formula & space group & system & functional & remark & result & experiment \\
\hline
ordered Al$_{0.5}$Ga$_{0.5}$N & R-3m, no. 166 & - & DFT (PBEsol) & - & density 5.856 g/cm³; mean distance to the nearest neighbour 2.054 Å; lattice constant a 2.924 Å; lattice constant c 14.33 Å; mean distance from the Al site to its 6 nearest neighbours 2.040 Å & - \\
rock-salt BaTe & Fm-3m, no. 225 & - & DFT (PBEsol) & - & calculated smallest direct gap 1.812 eV & - \\
MoSiC$_2$ & R3m, no. 160 & - & DFT (PBEsol) & - & formation energy 0.28 eV/atom & - \\
D022 VAl3 & I4/mmm & -2.4% uniaxial strain along [110] & DFT (LDA) & - & mean Fermi velocity 2.151 10⁵ m/s & - \\
zinc-blende GaP & - & - & DFT (PBEsol) & without LO-TO splitting & highest zone-center phonon 357 cm-1 & highest zone-centre phonon 365 cm⁻¹ (zincblende, quoted experimental phonon frequency) \\
MgO & Fm-3m & at 3 GPa & HSE06@PBE & - & calculated band gap 6.66 eV & MgO (Fm-3m) at ambient pressure: band gap 7.7 eV (direct, optical) \\
Hf$_2$TiNbN$_4$ & I-4m2, no. 119 & - & DFT (PBEsol) & - & volume 10.7 Å³/atom & - \\
antifluorite Na2S & Fm-3m & at 3 GPa & DFT (PBEsol) & - & Poisson's ratio (Hill average) 0.295; longitudinal speed of sound in a polycrystal 5.785 km/s; transverse speed of sound in a polycrystal 3.118 km/s; elastic Debye temperature 374.9 K & - \\
LuNiBC & P4/nmm, no. 129 & - & DFT (LDA) & - & volume 10.9 Å³/atom & - \\
InBN$_2$ & P-4m2, no. 115 & - & DFT (PBE) & - & electron effective mass 0.16 m_e & - \\
C15 ZrV$_2$ & - & - & DFT (PBEsol) & without LO-TO splitting & highest zone-center phonon 256 cm-1 & - \\
PtRhCu$_2$ & I-4m2, no. 119 & - & revPBE & - & magnetic moment 0.14 μB/atom & - \\